Y3AlO [Pm-3m] was studied in HSE06 (remark: without LO-TO splitting), where its top optical phonon equals 416 cm-1.

stannite Cu2CdSiTe4 [I-42m] was studied in r2SCAN (remark: without LO-TO splitting), where its top optical phonon equals 350 cm-1.

Within HSE06, Pt4GaSn [P4/mmm] (remark: without LO-TO splitting) is found to have a top optical phonon of 238 cm-1.

SnGe3Si6 [I-4m2] (-2% uniaxial strain along [110]) was studied in GFN1-xTB (tight binding) (remark: without LO-TO splitting), where its top optical phonon equals 466 cm-1.

Nb2O5 [Pmmn] was studied in rVV10 (remark: without LO-TO splitting), where its top optical phonon equals 940 cm-1. In the lab, Nb2O5 (H, P2/m) shows a highest zone-centre phonon of 995 cm⁻¹ (298 K).

Within PET-OMat-S (machine-learned potential), ZrMnCoGe [F-43m] (remark: without LO-TO splitting) is found to have a top optical phonon of 243 cm-1.

Within PBEsol, double perovskite Ba2ScTaO6 (remark: without LO-TO splitting) is found to have a top optical phonon of 809 cm-1.

Within MACE-MPA-0 (machine-learned potential), RePd8 [I4/mmm] (remark: without LO-TO splitting) is found to have a top optical phonon of 194 cm-1.

β-Ge3N4 [P63/m] (-3% biaxial strain in the (10-10) plane) was studied in r2SCAN (remark: without LO-TO splitting), where its top optical phonon equals 963 cm-1. When unstrained Ge3N4 (Fd-3m) is measured, the highest zone-centre phonon is 856 cm⁻¹ (powder, Raman spectroscopy).

Within r2SCAN, wurtzite AlSb [P63mc] (remark: without LO-TO splitting) is found to have a top optical phonon of 325 cm-1. Measurements on AlSb (F-43m) find a highest zone-centre phonon of 319 cm⁻¹ (infrared reststrahlen reflectivity).

HfTiNS [R3m] was studied in MACE-MPA-0 (machine-learned potential) (remark: without LO-TO splitting), where its top optical phonon equals 373 cm-1.

BiSbOS2 [P4/nmm] (+1.5% biaxial strain in the (001) plane) was studied in rVV10 (remark: without LO-TO splitting), where its top optical phonon equals 448 cm-1.

VPd7 [I4/mmm] was studied in MEAM (force field) (remark: without LO-TO splitting), where its top optical phonon equals 252 cm-1.

Within HSE06, Ag5Sn [P-62m] (remark: without LO-TO splitting) is found to have a top optical phonon of 152 cm-1.

L12 TaCo3 [Pm-3m] (+0.75% biaxial strain in the (001) plane) was studied in HSE06 (remark: without LO-TO splitting), where its top optical phonon equals 307 cm-1.

Within PBEsol, ScSe [P63/mmc] (remark: without LO-TO splitting) is found to have a top optical phonon of 267 cm-1.